chalcopyrite AgFeSe2 [I-42d, no. 122] | PBEsol | volume per atom 22.6 Å3/atom
WFe3Si2 [P4/mmm, no. 123] | HSE12 | wavenumber of the lowest-lying optical phonon at the Brillouin zone centre (negative if imaginary) 114.2 cm-1
W3Rh5 [Amm2, no. 38], at 1.5 GPa | HSE06 | density of electronic states g(E) within roughly 0.2 eV on either side of the Fermi level 0.580 states/eV per atom
BiSb3Se6 [Pm] | r2SCAN+D3(BJ) (remark: without LO-TO splitting) | highest-frequency Γ mode without LO–TO splitting 205 cm-1
MnPb2 [I4/mcm, no. 140] | optB86b-vdW | computed bandgap energy 0.00 eV
ZrTi2Ag [P4/mmm] | EAM (force field) | bulk elastic modulus 100 GPa
Co3Ni [P-6m2] | vdW-DF-C09 | density of electronic states g(E) within roughly 0.4 eV on either side of the Fermi level 1.064 states/eV per atom | spin polarization around the Fermi energy -57.08 % | maximum local spin moment 1.597 Bohr magnetons
Na2RuBr6 [R-3, no. 148] | rVV10+SOC | density of electronic states g(E) within roughly 0.2 eV on either side of the Fermi level 0.564 states/eV per atom | maximum local spin moment 1.349 Bohr magnetons | largest absolute orbital contribution to an atom's magnetic moment 0.254 Bohr magnetons
YSbO3 [R3m] | HSE06 | computed bandgap energy 4.79 eV
wurtzite GaSb [P63mc] | HISS | computed bandgap energy 0.92 eV [measured: GaSb (P63mc): band gap = 0.84 eV (nanostructure, monochromated valence EELS onset)]
Ru2PtAg [Pmmm, no. 47] | PET-OMAD-S (machine-learned potential) | bulk elastic modulus 219 GPa
AgBiOTe [Cmme, no. 67], at 1.5 GPa | LDA | computed bandgap energy 0.15 eV
CuPt-ordered Ga2AsSb [R3m] | PBEsol | density of electronic states g(E) within roughly 0.2 eV on either side of the Fermi level 0.029 states/eV per atom
GeTiO4 [Cc] | r2SCAN | a-axis lattice constant 5.591 angstrom | unit cell dimension c 9.236 angstrom | volumetric mass density 2.485 g/cm³ | ⟨d_NN⟩ 1.746 angstrom | cell angle beta (conventional cell) 91.79 ° | shortest O–neighbor distance in the first coordination shell 1.733 angstrom
CsKScBiTe4 [P2/m, no. 10] | r2SCAN (remark: doubtful) | effective mass of electrons 0.26 m_e
NaGaGeO4 [I-4, no. 82] | PET-OMAD-S (machine-learned potential) | second-order elastic constant C44 29.04 GPa | Poisson's ratio from the Hill-averaged bulk and shear moduli 0.304 | longitudinal sound speed in the polycrystalline material 4.412 km s⁻¹ | v_t (polycrystal) 2.339 km s⁻¹ | θ_D^el 320.3 K
CuGaSn [P4/nmm, no. 129] | optB86b-vdW | E_f -0.01 eV per atom
alpha-GeSe [Pnma, no. 62], +0.5% uniaxial strain along [010] | r2SCAN+rVV10 | wavenumber of the lowest-lying optical phonon at the Brillouin zone centre (negative if imaginary) 32.91 cm-1
chalcopyrite CuBSe2, -3% biaxial strain in the (100) plane | PBEsol (remark: without LO-TO splitting) | highest-frequency Γ mode without LO–TO splitting 608 cm-1
Sn13C [I-4m2, no. 119] | vdW-DF2 | volume per atom 36.9 Å3/atom
CdAlSbO [Cm, no. 8] | vdW-DF3-opt1 | density of electronic states g(E) within roughly 0.4 eV on either side of the Fermi level 0.170 states/eV per atom
HfNbV4 [F-43m, no. 216] | HISS+SOC | volume per atom 15.2 Å3/atom
YZrCu [P4/nmm] | HSE06 | density of electronic states g(E) within roughly 0.2 eV on either side of the Fermi level 0.532 states/eV per atom
Ag3SbS2Te2 [C2, no. 5] | HISS | computed lowest direct band-gap energy E_dir 1.253 eV